DFT results

Compound & Symmetry & System & Functional & Remark & Result & measured \\
\hline
BaGeO₃ & P1̄ & - & r2SCAN & - & calculated bandgap energy 4.07 eV & - \\
pyrochlore Sm₂Zr₂O₇ & - & - & r2SCAN & - & modulus of rigidity 96 GPa; Young's modulus (Y) 245 GPa & shear modulus = 91 GPa (ultrasonic pulse-echo), Young's modulus = 231 GPa (powder) \\
ordered In₀.₈Ga₀.₂N & I4̄ & gap: HSE06, wavelength: 193, period: 100, width: 30, height: 150 & Meep, on r²SCAN with the gap of HSE06 & - & WGP extinction ratio at 193 nm 36.3 dB; 193 nm transmittance as a wire-grid polarizer 25 % & - \\
AlSiHSe & P-3m1 & - & r²SCAN+rVV10 & - & compression modulus 26 GPa & - \\
Sn₄Ge₄SeS₇ & Pm & (100)-oriented surface & r²SCAN+rVV10 & - & surface energy 0.38 J/m^2 & - \\
AlCrV₂O₈ & C2/m & - & r²SCAN+U, with HSE06's ε∞ & - & highest optical phonon frequency for q → 0 including the nonanalytic term 1069 1/cm; birefringence Δn at zero frequency 0.14 & - \\
N & P42/mnm & - & rev-vdW-DF2 & - & formation energy -0.05 eV atom⁻¹ & - \\
DyHS & P6̄m2 & - & an independent-particle absorption spectrum (r²SCAN+rVV10, shifted to HSE06's gap) & 4f levels left out & calculated optical absorption edge minus bandgap 0.63 eV; birefringence at 589 nm 0.060; refractive index at 589 nm 2.76 & - \\
TiGe₂O₆ & P4₂/mnm & temperature: 300 & Boltzmann equation in r²SCAN & - & average κ_L at 300 K (BTE, r2SCAN) 17.38 W/(m·K); lattice thermal conductivity along the least conductive direction at 300 K (r2SCAN) 16.0 W/(m·K); ratio of κ_L in the most conductive direction to that in the least conductive at 300 K (Boltzmann transport, r²SCAN) 1.27; mean relative phonon linewidth at 300 K (BTE, r2SCAN) 1.66 %; relative coherence contribution to the lattice thermal conductivity at 300 K (BTE, r2SCAN) 4.33 % & - \\
MgIn₄ON₄ & Cmc2₁ & (110)-oriented surface & r²SCAN+rVV10 & - & surface energy 1.60 J/m^2 & - \\
ThRu₄Sb₂As₁₀ & C2/m & - & r2SCAN & - & calculated bandgap energy 0.30 eV & - \\
Ag3TaTe4 & P-43m & (100) surface & r²SCAN+rVV10 & - & ionisation energy 4.45 eV & - \\
LiBiS₂ & I4₁/amd & - & r²SCAN, of the electrons alone, at long wavelengths & - & double refraction 1.369; refractive index (RI) 3.912 & - \\
Mn₁₇Fe₁₃O₄₀ & P1̄ & - & r2SCAN & - & mean screening shift of the O 1s core level 0.70 eV & - \\
ZrSn2O6 & P-31m & - & DD-r²SCANH with spin-orbit coupling & - & calculated bandgap energy 6.02 eV & - \\
Cs₂I₄O₁₁ & P1 & temperature: 300 & Boltzmann equation in the hybrid HSE06 & - & HSE06-BTE average phonon linewidth normalized by frequency at 300 K 25.10 % & - \\
ZnBPO & R3m & temperature: 300, grain: 2 & Boltzmann equation in r²SCAN & - & average κ_L at 300 K (BTE, r2SCAN) 28.74 W/(m·K); minimum principal component of κ_ph(300 K) from the BTE at the r²SCAN level 26.69 W/(m·K); ratio of κ_L in the most conductive direction to that in the least conductive at 300 K (Boltzmann transport, r²SCAN) 1.12; mean relative phonon linewidth at 300 K (BTE, r2SCAN) 1.06 %; relative coherence contribution to the lattice thermal conductivity at 300 K (BTE, r2SCAN) 0.57 %; direction-averaged κ_L (r2SCAN, phonon BTE, 300 K, grain size 2 nm) 2.12 W/(m·K) & - \\
NaNiSbO₄ & Pmc2₁ & - & a learned potential, quasi-harmonic to first order, on a structure that the potential relaxed and DFT didn't & - & thermal expansion coefficient along the c axis at 300 K from a machine-learned potential 14.5 ppm/°C & - \\
Rb₃KGa₄O₈ & P2₁2₁2₁ & temperature: 300 & Boltzmann equation in r²SCAN+rVV10 & - & average κ_L at 300 K (BTE, r2SCAN) 1.05 W/(m·K); mean relative phonon linewidth at 300 K (dispersion-corrected r2SCAN) 5.9 %; proportion of κ_lat due to interband phonon tunnelling at 300 K (r2SCAN with vdW interactions) 62 % & - \\
Cd₃Sb₂O₈ & C2/m & - & r2SCAN & - & calculated bandgap energy 1.50 eV & - \\
Cr(IO₃)(SeO₃) & P3 & (101̄1)-oriented surface & r²SCAN+U & may be polar & surface energy 0.70 J/m^2 & - \\
C14 Ta₂Ni₃Si & - & (0001)-oriented surface & r2SCAN & - & surface energy 2.60 J/m^2 & - \\
La3Mg2P2S2 & R-3m & - & r²SCAN+rVV10 & - & ΔR between polarizations at 555 nm 2 points & - \\
DyCuAl₃ & I4mm & - & r2SCAN & - & compression modulus 96 GPa & - \\